Calculations on ScBi2FeO6 (R3) (+0.5% biaxial strain in the (0001) plane) with DFT-PBE yield a net spin moment of 0.50 μB/atom.

With r2SCAN+rVV10, we obtain for antiperovskite Ca3SnO (Pm-3m) a VRH shear modulus G of 52.98 GPa, a modulus of elasticity (Hill average) of 123.8 GPa, a c11 of 125.1 GPa, a c12 of 30.68 GPa and a c44 of 57.20 GPa.

Calculations on cubic NiTi2 (Fm-3m) (cell parameters taken from NiCu2) with DFT-PBEsol yield a lowest zone-centre optic mode frequency (negative when imaginary) of 317.7 cm-1.

With rigid-ion Morse (force field), we obtain for theta-Al2O3 (C2/m) (+2% biaxial strain in the (001) plane) a volume of 9.2 Å³/atom. Experiment gives unstrained Al2O3 (C2/m) a volume of 9.37 Å³/atom (diffraction).